Calculated properties

[DFT (r2SCAN)] Sr5Al (C2/m): formation energy = -0.03 eV/atom
[r2SCAN+rVV10] Tl3Ca2NpTe6 (C2/m): formation energy = -1.01 eV/atom
[r2SCAN+rVV10] Tl3Ce3GeS8 (R-3m): formation energy = -1.34 eV/atom
[DFT (r2SCAN)] Na3Hg2 (P4_2/mnm): formation energy = -0.23 eV/atom; vs expt.: formation enthalpy -94.12 kJ/mol (powder, calorimetry)